Calculated properties

PET-OMat-S (machine-learned potential) gives tetragonal Hf₂RhCu₃ in P4mm, no. 99 a mean atomic volume of 15.5 Å3/atom.
TM predicts that rhombohedral TaZrMoP₃ in R3, no. 146 has a mean atomic volume of 15.9 Å3/atom.
Tersoff (force field) gives GaN in P42/mnm (at 4 GPa) a mean atomic volume of 12.0 Å3/atom. Experimentally, GaN (P63mc) at ambient pressure has a volume of 11.52 Å³/atom (diffraction).
DFT (PBEsol) gives HgSnSe in Cmme (at 4.5 GPa) an electronic DOS in a window of about ±0.2 eV centered on the Fermi energy of 0.146 states/eV per atom.
DFT-LDA predicts that cubic ScRhPdCd in F4̄3m, no. 216 has an electronic DOS in a window of about ±0.2 eV centered on the Fermi energy of 0.540 states/eV per atom and an average vF of 3.791 10⁵ m/s.
HSE06 hybrid DFT gives RbScGeCl6 in P312 (-2.25% biaxial strain in the (10-10) plane) a calculated lowest direct bandgap of 4.434 eV, an energy relative to the unstrained structure of 1.550 meV per atom and an average in-plane stress (σxx + σyy)/2 (tensile > 0) of -0.353 GPa.
HSE06 hybrid DFT gives ZrCu3S4 in P-43m a lowest ω_opt(Γ) (< 0 if imaginary) of 54.89 cm^-1.
Stillinger-Weber (force field) gives orthorhombic ordered HgSe₀.₇₅S₀.₂₅ in Amm2, no. 38 (pressurized to 3 GPa) a mean atomic volume of 27.8 Å3/atom.
MACE-MPA-0 (machine-learned potential) predicts that monoclinic HfZr₅Ga₃O₃ in Cm, no. 8 (remark: doubtful: it relaxed to a cell whose proportions differ from the given one's by over 8%) has a mean atomic volume of 16.3 Å3/atom.
HSE06 hybrid DFT gives TiRh3 in Pm-3m (-1.5% uniaxial strain along [111]) a calculated band-gap energy of 0.00 eV. Experimentally, unstrained TiRh3 (Pm-3m) has a band gap of 0 eV (a metal, no gap).
r2SCAN meta-GGA predicts that wurtzite AlP (biaxial ε∥ = -1%, (0001) plane) has a mean atomic volume of 20.2 Å3/atom.
DFT-LDA gives tetragonal LaYSe₂ in P4/mmm, no. 123 an electronic DOS in a window of about ±0.4 eV centered on the Fermi energy of 0.505 states/eV per atom and a LaSe–YSe mixing energy (Fm3̄m endmembers as reference) of 42.82 meV per atom.
r2SCAN+rVV10 predicts that Sr2Mn2OTe2F2 in I4/mmm has a total magnetic moment per atom of 0.00 Bohr magnetons per atom.
r2SCAN meta-GGA predicts that orthorhombic ordered LaPtSb₀.₂₅As₀.₇₅ in Imm2, no. 44 has a ρ of 9.979 g/cm³, a mean nearest-neighbour distance of 2.757 Å, an a-axis lattice constant of 4.419 Å, a lattice parameter b of 16.48 Å, a cell length c of 7.686 Å and a mean separation ⟨d⟩ between arsenic and its 3 closest neighbors of 2.534 Å.
DFT (PBEsol) predicts that orthorhombic LuTaN₂O in Ima2, no. 46 has an electron effective mass m* of 0.46 m0.
DFT (PBEsol) gives rhombohedral ordered Cd₀.₆Zn₀.₄S₀.₈Se₀.₂ in R3m, no. 160 (uniaxial strain ε = -1.5% along [112̄0]) a lowest ω_opt(Γ) (< 0 if imaginary) of 25.93 cm^-1.